{"formula": "kyawthuite (BiSbO4)", "sg": "C2/c", "xc": "r2SCAN", "cell volume per atom [Å^3/atom]": 13, "measured": "volume = 12.86 Å³/atom (293 K, diffraction)"}
{"formula": "GeSb4Se4", "sg": "P-3m1, trigonal", "xc": "rev-vdW-DF2", "cell volume per atom [Å^3/atom]": 27}
{"formula": "VAlO4", "sg": "P2/c, monoclinic", "xc": "r2SCAN+U", "cell volume per atom [Å^3/atom]": 15}
{"formula": "Mg2ReC2", "sg": "Pnma", "xc": "r2SCAN", "cell volume per atom [Å^3/atom]": 14}
{"formula": "MnReB4", "sg": "Pmmn, orthorhombic", "xc": "r2SCAN", "cell volume per atom [Å^3/atom]": 9}
{"formula": "Cu5Zn3FeS9", "sg": "P31m", "xc": "r2SCAN", "cell volume per atom [Å^3/atom]": 18}
{"formula": "AgTeO3", "sg": "P2_1/m, monoclinic", "xc": "r2SCAN", "cell volume per atom [Å^3/atom]": 14}
{"formula": "Ti2Ac2O7", "sg": "Pnma, orthorhombic", "xc": "r2SCAN", "cell volume per atom [Å^3/atom]": 13}
{"formula": "PdTl2As4Se8", "sg": "Cm, monoclinic", "xc": "r2SCAN+rVV10", "cell volume per atom [Å^3/atom]": 27}
{"formula": "SrPb2", "sg": "P-3m1", "xc": "r2SCAN", "cell volume per atom [Å^3/atom]": 35}
{"formula": "IrRhTiHfLi2GeSi", "sg": "R3m, rhombohedral", "xc": "r2SCAN", "cell volume per atom [Å^3/atom]": 14}
{"formula": "Ni4PaAs2", "sg": "P4_2/mnm, tetragonal", "xc": "r2SCAN", "cell volume per atom [Å^3/atom]": 14}